How well do first-principles methods describe SrMn(SeO3)2 (P21/c)?

Volume: calculated: r²SCAN+U 15.9 Å³/atom | lab: 15.74 Å³/atom (298 K, diffraction)